ordered Ba<sub>0.5</sub>Sr<sub>0.5</sub>Te (R-3m), +3% [11-20] uniaxial strain by PBEsol+D3 (remark: without LO-TO splitting) => highest zone-center phonon frequency 138 cm-1
MgSc3O (Pm-3m) by optB88-vdW (remark: without LO-TO splitting) => highest zone-center phonon frequency 412 cm-1
Mg2CdHgSe4 (Pm), on the lattice of Mg2CdHgTe4 by SevenNet-0 (machine-learned potential) (remark: without LO-TO splitting) => highest zone-center phonon frequency 237 cm-1
B2AsN (P-4m2) by LDA (remark: without LO-TO splitting) => highest zone-center phonon frequency 850 cm-1
Bi<sub>2</sub>STeCl<sub>2</sub> (P3m1), +1% [0001] uniaxial strain by LDA (remark: without LO-TO splitting) => highest zone-center phonon frequency 256 cm-1
FeIr<sub>2</sub>Cd<sub>3</sub> (P4/mmm), fixed FeIr<sub>2</sub>Al<sub>3</sub> cell by r2SCAN (remark: without LO-TO splitting) => highest zone-center phonon frequency 338 cm-1
ordered La<sub>2</sub>GaSn<sub>1.5</sub>Ge<sub>1.5</sub> (C2) by PBEsol (remark: without LO-TO splitting) => highest zone-center phonon frequency 238 cm-1
Ga4BAs5 (I-4m2), +2% uniaxial strain along [100], other dimensions held by PBEsol (remark: without LO-TO splitting) => highest zone-center phonon frequency 556 cm-1
Cd5ZnS4Te2 (P3m1) by PBEsol (remark: without LO-TO splitting) => highest zone-center phonon frequency 307 cm-1
RbCu<sub>3</sub>Se<sub>2</sub> (P-3m1) by r2SCAN (remark: without LO-TO splitting) => highest zone-center phonon frequency 339 cm-1
MgI<sub>2</sub> (magnesium iodide) (R-3m) by optPBE-vdW (remark: without LO-TO splitting) => highest zone-center phonon frequency 253 cm-1
Fe<sub>2</sub>RuGa<sub>3</sub> (P4/mmm) by SevenNet-l3i5 (machine-learned potential) (remark: without LO-TO splitting) => highest zone-center phonon frequency 257 cm-1
SiSe<sub>2</sub> (silicon diselenide) (P6<sub>3</sub>22) by N12 (remark: without LO-TO splitting) => highest zone-center phonon frequency 440 cm-1; vs lab value: SiSe2 (bulk chain structure of edge-sharing tetrahedra, Ibam): highest zone-centre phonon = 515 cm⁻¹ (Raman)
NbN (niobium nitride) (Pm-3m), fixed NbO cell by r2SCAN (remark: without LO-TO splitting) => highest zone-center phonon frequency 535 cm-1
BaAg<sub>2</sub>SiSe<sub>4</sub> (I-42m), +1% isotropic strain within the (001) plane by r2SCAN (remark: without LO-TO splitting) => highest zone-center phonon frequency 405 cm-1
CsGaH4 (F-43m) by r2SCAN (remark: without LO-TO splitting) => highest zone-center phonon frequency 1850 cm-1